We ran PBE0 on the neutral S_i defect in demicheleite-(Cl) (BiSCl) [#62] (24-atom cell) and found that its calculated widest DOS gap near the Fermi level EF is 2.683 eV and its calculated occupied-unoccupied gap is 2.683 eV. Measurements on undoped BiSCl (SbSI type, Pnma) find a band gap of 1.89 eV.

When Cd substituting for In (site 2 of 3) in In3GaP3As [Cm] (1 in 12) is calculated with PBEsol+D3, the calculated widest DOS gap near the Fermi level EF is 0.410 eV and the calculated occupied-unoccupied gap is 0.000 eV.

We ran hybrid DFT (HSE06) on the Hf_In defect (site 1 of 2) in InGaP2 [#8] (16.7% Hf) (remark: doubtful: the moment doesn't fit the electron count, so bands are partly filled on this k-mesh) and found that its calculated widest DOS gap near the Fermi level EF is 1.549 eV, its calculated occupied-unoccupied gap is 0.000 eV, its total spin magnetic moment of the cell is 0.506 μ_B and its largest on-site spin moment is 0.207 μ_B. Measurements on undoped Ga0.5In0.5P (alloy, F-43m) find a band gap of 1.98 eV.

We ran DFT-PBEsol on the neutral V_N defect (site 2 of 3) in YSc4N5 [#166] (30-atom cell) and found that its calculated widest DOS gap near the Fermi level EF is 0.441 eV and its calculated occupied-unoccupied gap is 0.000 eV.

We ran PBE+D3 on the O_N defect in willemite-II Si3N4 (1 in 16) and found that its calculated widest DOS gap near the Fermi level EF is 3.750 eV and its calculated occupied-unoccupied gap is 0.000 eV. As measured, undoped Si3N4 (amorphous) has a band gap of 5.0 eV (approximate value).

We ran DFT-PBEsol on SiGe [#6] and found that its calculated widest DOS gap near the Fermi level EF is 0.243 eV and its calculated occupied-unoccupied gap is 0.243 eV. Experiment gives Si0.5Ge0.5 (alloy, amorphous) an optical gap of 1.45 eV (film, hydrogenated a-Si,Ge:H, about 50 at.% Ge, glow discharge, Tauc plot).

When the neutral Zn_Mg defect in MgZnO2 [#166] (28-atom cell) is calculated with HSE06@PBE, the calculated widest DOS gap near the Fermi level EF is 4.155 eV and the calculated occupied-unoccupied gap is 4.155 eV. When Mg0.5Zn0.5O (alloy) is measured, the band gap is 4.5 eV (film).

We ran HSE06@PBE on Nb substituting for Ta in Ta2O5 [Cmmm] (1 in 8) and found that its calculated widest DOS gap near the Fermi level EF is 3.888 eV and its calculated occupied-unoccupied gap is 3.888 eV. Experimentally, undoped Ta2O5 (phase not stated) has a band gap of 4.0 eV (approximate).

We ran HSE03 on WMoSe3Te [P3m1] (remark: doubtful: the step to a band edge, which was taken from another method's bands, may not hold here) and found that its calculated widest DOS gap near the Fermi level EF is 1.024 eV and its calculated occupied-unoccupied gap is 1.024 eV.

We ran DFT-PBE on a neutral Si vacancy (site 1 of 2) in GeSi5N8 [I-4] (28-atom cell) and found that its calculated widest DOS gap near the Fermi level EF is 2.815 eV and its calculated occupied-unoccupied gap is 0.000 eV.

We ran PBEsol+D3(BJ) on the neutral Li_i defect in InGaZnO4 [#160] (28-atom cell) and found that its calculated widest DOS gap near the Fermi level EF is 1.153 eV and its calculated occupied-unoccupied gap is 0.000 eV. In the lab, undoped InGaZnO4 (R-3m) shows a band gap of 3.5 eV (single crystal).

We ran HSE06@PBE on the N_O defect (next to 2 Sn and 1 Zn) in ZnSnO3 [#12] (8.33% N) and found that its calculated widest DOS gap near the Fermi level EF is 2.287 eV, its calculated occupied-unoccupied gap is 2.287 eV, its total spin magnetic moment of the cell is 1 μ_B and its largest on-site spin moment is 0.284 μ_B. Experimentally, ZnSnO3 (phase not stated) has a band gap of 3.5 eV (1e+20 carriers per cm³).

We ran HSE06@PBE on Ca2HfZrS6 [#146] and found that its calculated widest DOS gap near the Fermi level EF is 2.704 eV and its calculated occupied-unoccupied gap is 2.704 eV.

When the C_N defect (site 4 of 8) in SiGe5N8 [#6] (1 in 16) is calculated with HSE06@PBE (remark: doubtful), the calculated widest DOS gap near the Fermi level EF is 1.984 eV.

We ran PBE+D3 on S substituting for As in GaAs [I-4m2] (under -3% of biaxial strain in the (001) plane, 1 in 16) and found that its calculated widest DOS gap near the Fermi level EF is 0.313 eV and its calculated occupied-unoccupied gap is 0.000 eV. In experiments on undoped GaAs (F-43m), the band gap is 1.42 eV (300 K, bulk).

We ran B3LYP on a neutral Br vacancy in CsKPdBr4 [Pmmm] (28-atom cell) (remark: doubtful) and found that its calculated widest DOS gap near the Fermi level EF is 1.969 eV.

We ran PBE+D3(BJ) on WMoS2Se2 [#156] and found that its calculated widest DOS gap near the Fermi level EF is 0.731 eV and its calculated occupied-unoccupied gap is 0.731 eV. In the lab, WMoS2Se2 (alloy, P63/mmc) shows an optical gap of 1.74 eV (nanostructure, UV-Vis absorbance).

When the Ge_Al defect (site 3 of 5) in GaAl5N6 [#156] (1 in 20) is calculated with vdW-DF-C09, the calculated widest DOS gap near the Fermi level EF is 2.790 eV and the calculated occupied-unoccupied gap is 0.000 eV.

We ran PBE0 on the neutral V_Pt defect in Cs2PtCl3F3 [#42] (36-atom cell) (remark: doubtful: the cell's symmetry or starting geometry may have kept it from a lower structure) and found that its calculated widest DOS gap near the Fermi level EF is 3.469 eV and its calculated occupied-unoccupied gap is 3.469 eV.

We ran HSE06@PBE on the neutral Si_Ge defect in GeSiN2O [#9] (30-atom cell) and found that its calculated widest DOS gap near the Fermi level EF is 5.638 eV and its calculated occupied-unoccupied gap is 5.638 eV.

We ran PBE0@PBE on Cs2SiF6 [#225] and found that its calculated widest DOS gap near the Fermi level EF is 10.19 eV and its calculated occupied-unoccupied gap is 10.19 eV.

We ran HSEsol on the neutral Zr_i defect in Zr2TiSnN4Cl4 [#42] (36-atom cell) and found that its calculated widest DOS gap near the Fermi level EF is 1.234 eV and its calculated occupied-unoccupied gap is 1.234 eV.

When the In_Mg defect in MgGeN2 [#166] (1 in 7) is calculated with revTPSS, the calculated widest DOS gap near the Fermi level EF is 1.996 eV and the calculated occupied-unoccupied gap is 0.000 eV. When MgGeN2 (Pna21) is measured, the band gap is 4.28 eV (film, optical transmittance).

When the N_O defect (site 1 of 4) in ScTaO4 [#7] (12.5% N) is calculated with DFT-PBEsol, the calculated widest DOS gap near the Fermi level EF is 1.599 eV and the calculated occupied-unoccupied gap is 0.030 eV.

When a neutral Se vacancy (next to 4 Cd) in Cd3Hg2S3Se2 [R3m] (40-atom cell) is calculated with DFT (r2SCAN), the calculated widest DOS gap near the Fermi level EF is 0.494 eV and the calculated occupied-unoccupied gap is 0.494 eV.

We ran DFT (r2SCAN) on the neutral O_i defect in MgTiTa2O8 [#3] (24-atom cell) and found that its calculated widest DOS gap near the Fermi level EF is 2.908 eV and its calculated occupied-unoccupied gap is 2.908 eV.

We ran PBE0@PBE on stishovite (SiO2) [#136] (under -3.6% of biaxial strain in the (001) plane) and found that its calculated widest DOS gap near the Fermi level EF is 8.573 eV and its calculated occupied-unoccupied gap is 8.573 eV. In experiments on unstrained SiO2 (P42/mnm), the optical gap is 8.75 eV (single crystal, 290 K, optical absorption threshold).

We ran HSE06@PBE on a neutral O interstitial in Mg2Zr3O8 [P63mc] (26-atom cell) and found that its calculated widest DOS gap near the Fermi level EF is 5.572 eV and its calculated occupied-unoccupied gap is 5.572 eV.

We ran DFT-PBEsol on the neutral Li_i defect in NaBiSn2O6 [#146] (30-atom cell) and found that its calculated widest DOS gap near the Fermi level EF is 1.955 eV and its calculated occupied-unoccupied gap is 0.000 eV.

When the O_F defect in K2PtF6 [#164] (8.33% O) is calculated with HSE06@PBE (remark: doubtful), the calculated widest DOS gap near the Fermi level EF is 2.288 eV.

When the neutral P_As defect in Sc2AsPO8 [#119] (48-atom cell) is calculated with hybrid DFT (HSE06), the calculated widest DOS gap near the Fermi level EF is 5.976 eV and the calculated occupied-unoccupied gap is 5.976 eV.

We ran DFT (LDA) on a nanosheet of GaGeTe and found that its calculated widest DOS gap near the Fermi level EF is 0.862 eV and its calculated occupied-unoccupied gap is 0.862 eV.